Computed values

| Crystal | Symmetry | Case | Theory | Volume [Å³/atom] | experiment |
|---|---|---|---|---|---|
| tungsten telluride WTe2 | R3m | - | DFT (LDA) | 24.5 | - |
| chalcopyrite MgSiP2 | - | -1% uniaxial deformation along [110] | AM05 | 21.0 | unstrained MgSiP2 (I-42d): volume = 20.65 Å³/atom (diffraction) |
| rubidium indium bismuth iodide Rb2InBiI6 | R3 | at a pressure of 3 GPa | PET-OMAD-S (machine-learned potential) | 37.8 | - |
| magnesium lead tin telluride MgPb3Sn2Te6 | C2/m | at a pressure of 4 GPa | PET-OMAD-S (machine-learned potential) | 28.9 | - |
| PbCaF4 | P4/mmm | - | DFT (LDA) | 14.3 | - |
| RuCoNiAl3 | P3m1 | - | DFT (LDA) | 11.8 | - |
| V3Nb intermetallic | P4/mmm | - | HISS+SOC | 14.2 | - |
| Mg6La4CuAg intermetallic | Fmm2 | - | DFT-PBEsol | 25.4 | - |
| SrAg2Se2 | P-3m1 | - | BLYP | 27.2 | - |
| BaSiTeO6 | P-6c2 | - | DFT-PBEsol | 13.9 | - |
| hafnium molybdenum nitride Hf3MoN | Pm-3m | - | rSCAN | 16.9 | - |
| CrB-type ScSi | Cmcm | -1% uniaxial strain along [010] | DFT-PBEsol | 17.5 | - |
| indium gallium aluminum phosphide In2GaAl3P6 | C222 | - | DFT-r2SCAN | 22.1 | - |
| silver cadmium iodide Ag2CdI4 | I-42m | -2.4% isotropic strain within the (100) plane | PET-OMat-S (machine-learned potential) | 39.8 | - |
| AgAlGeS4 | I-4 | - | AM05 | 22.4 | - |
| silver indium sulfide AgInS2 | P-4m2 | - | PET-OMat-S (machine-learned potential) | 25.2 | AgInS2 (R-3m): volume = 19.76 Å³/atom (diffraction) |